Simulation summary

Au5La (#191), Sc substitutional on La (Sc(La)), 1 out of 6 by DFT (r2SCAN) -> lattice constant a 5.536 Å, lattice constant c 4.725 Å, mean distance from the doped site to its 6 nearest neighbours 3.039 Å, change in volume per atom -0.944 %
alpha-B2Mo (#191), Na substitutional on Mo (Na(Mo)), 1 out of 18 by DFT (r2SCAN) (remark: doubtful: the k-mesh, or the interpolation on it, may be too coarse) -> lattice constant a 3.027 Å, lattice constant c 3.306 Å, mean distance from the doped site to its 12 nearest neighbours 2.398 Å
Pb3S5Sn2 (#71) by DFT (r2SCAN) -> lattice constant a 4.178 Å, lattice constant b 5.917 Å, lattice constant c 20.91 Å
CNi3Zn (#221), Cu substitutional on Zn (Cu(Zn)), 1 out of 8 by DFT (r2SCAN) -> lattice constant a 3.731 Å, mean distance from the doped site to its 12 nearest neighbours 2.719 Å, change in volume per atom -0.059 %
Sn6V6Y (#191), In substitutional on Sn (In(Sn)) (6-fold site), 5.56% In-doped by DFT (r2SCAN) -> lattice constant a 5.473 Å, lattice constant c 9.245 Å, mean distance from the doped site to its 6 nearest neighbours 2.803 Å, change in volume per atom 0.138 %
IrO2 (#136), Zn substitutional on Ir (Zn(Ir)), 1 out of 8 by DFT (r2SCAN) -> lattice constant a 4.491 Å, lattice constant c 3.154 Å, mean distance from the doped site to its 6 nearest neighbours 2.026 Å, change in volume per atom -0.064 %
rock-salt CZr, Nb substitutional on Zr (Nb(Zr)), 1 out of 16 by DFT (r2SCAN) -> lattice constant a 4.695 Å, mean distance from the doped site to its 6 nearest neighbours 2.298 Å, change in volume per atom -1.023 %
Ca3MgPd8 (P1) by DFT (r2SCAN) -> lattice constant a 5.375 Å, lattice constant b 5.375 Å, lattice constant c 9.322 Å
Zn3N2 (Ia-3), Fe substituting for Zn, 1 in 24 by DFT (r2SCAN) -> lattice constant a 9.717 Å, mean distance from the doped site to its 4 nearest neighbours 2.113 Å, change in volume per atom 0.040 %
BiLa3O (#166), H substitutional on O (H(O)), 1 out of 9 by DFT (r2SCAN) -> lattice constant a 7.177 Å, lattice constant c 8.822 Å, mean distance from the doped site to its 6 nearest neighbours 2.559 Å, change in volume per atom 0.555 %
Ru2Si2U (#12), Zr substitutional on U (Zr(U)), 1 out of 6 by DFT (PBEsol) -> lattice constant a 5.782 Å, lattice constant b 9.450 Å, lattice constant c 4.089 Å, mean distance from the doped site to its 18 nearest neighbours 3.166 Å, change in volume per atom -0.756 %
IrSiTa (#62) by DFT (r2SCAN) -> lattice constant a 6.400 Å, lattice constant b 3.780 Å, lattice constant c 7.275 Å [experiment: a = 6.381, b = 3.787, c = 7.268 Å (diffraction, on the paper's own axes)]
La5Co2Ge (Fmmm) by DFT (r2SCAN) -> lattice constant a 11.12 Å, lattice constant b 11.12 Å, lattice constant c 13.44 Å
hexagonal GaTe (P63/mmc), Be substituting for Ga, 6.25% Be by r2SCAN+D3(BJ) -> lattice constant a 4.066 Å, lattice constant c 16.63 Å, mean distance from the doped site to its 4 nearest neighbours 2.416 Å, change in volume per atom -2.341 %
GeSi4Sn (#156), Ga substitutional on Sn (Ga(Sn)) (next to 1 Ge and 3 Si), 1 out of 6 by DFT (r2SCAN) -> lattice constant a 3.972 Å, lattice constant c 19.69 Å, mean distance from the doped site to its 4 nearest neighbours 2.388 Å, change in volume per atom -1.532 %
Ba2Cu3O5 (#12) by DFT (r2SCAN) -> lattice constant a 5.488 Å, lattice constant b 18.32 Å, lattice constant c 3.798 Å
Pd12Sn3Ta (#123), Sb substitutional on Sn (Sb(Sn)) (site 2 of 2), 1 out of 6 by DFT (r2SCAN) -> lattice constant a 3.982 Å, lattice constant c 16.00 Å, mean distance from the doped site to its 12 nearest neighbours 2.850 Å, change in volume per atom 0.236 %
BrCr2ITe2, isolated sheet by DFT (PBEsol) -> lattice constant a 3.781 Å, lattice constant b 5.344 Å, height between the outermost atoms 5.998 Å
Cd7S2Te5 (R3m) by DFT (r2SCAN) -> lattice constant a 4.499 Å, lattice constant c 77.27 Å
Ni4P2Zr (#136) by DFT (r2SCAN) -> lattice constant a 6.891 Å, lattice constant c 3.548 Å
Cd7S5Se2 (#119), Sb substitutional on Se (Sb(Se)), 1 out of 4 by DFT (r2SCAN) -> lattice constant a 4.183 Å, lattice constant c 42.71 Å, mean distance from the doped site to its 4 nearest neighbours 2.761 Å, change in volume per atom 1.374 %
CrHf2N6Zr3 (#164) by DFT (r2SCAN) -> lattice constant a 3.193 Å, lattice constant c 15.45 Å
In2AlN2As (Imm2), Hg substituting for In, 1 in 10 by DFT (r2SCAN) -> lattice constant a 3.614 Å, lattice constant b 10.61 Å, lattice constant c 5.402 Å, mean distance from the doped site to its 3 nearest neighbours 2.356 Å, change in volume per atom 0.273 %
B2CRh2Th (#139) by DFT (r2SCAN) -> lattice constant a 3.868 Å, lattice constant c 10.20 Å, density 10.26 g/cm³, mean distance to the nearest neighbour 1.945 Å, shortest distance between two atoms 1.516 Å